Computed values

When the (0 1 0) surface of monoclinic In$_{2}$GaAsP$_{2}$ in Cc (6.2 Å film) is calculated with r²SCAN, the valence band maximum below the vacuum level is 5.5 eV.
We ran r2SCAN+D3(BJ) on a neutral missing W atom in tungstenite (WS$_{2}$) in P6$_{3}$/mmc (24-atom cell, W-rich) and found that its E$_{f}$ is 6.6 eV.
We ran SCAN on the (10-10) surface of wurtzite AlAs in P63mc (13.9 Å film) (remark: doubtful: it includes the strain energy of another functional's geometry) and found that its γ$_{surf}$ is 0.8 J/m².
We ran CHGNet 0.3.0 (machine-learned potential) on CuAl2-type CrSb2 in I4/mcm and found that its mean atomic volume is 20 Å3/atom. As measured, CrSb2 (Pnnm) has a volume of 22.59 Å³/atom (diffraction).
When neutral Al on the As site (next to 4 Al) in orthorhombic InAl$_{2}$PAs$_{2}$ in Imm2 (30-atom cell) is calculated with GGA-PBE, the mean outward displacement of first-shell atoms from the defect site is 0.090 Å and the maximum change in position of a host atom is 0.111 Å.
We ran r²SCAN on Fe in Fm-3m (remark: doubtful) and found that its mean atomic volume is 10 Å3/atom. In experiments on it, the volume is 11.58 Å³/atom (diffraction).
We ran revPBE on α-GeSe in Pnma and found that its calculated minimum direct band gap is 0.916 eV. In the lab, GeSe (Pnma) shows a smallest direct gap of 1.21 eV (orthorhombic layered, 300 K, photoreflectance).
We ran r2SCAN+D3(BJ) on a sheet of α-SnO in P4/nmm (1 layer) and found that its EA is 2.4 eV. In experiments on SnO (P4/nmm), the electron affinity is 3.8 eV (printed film about 4 nm thick, UPS).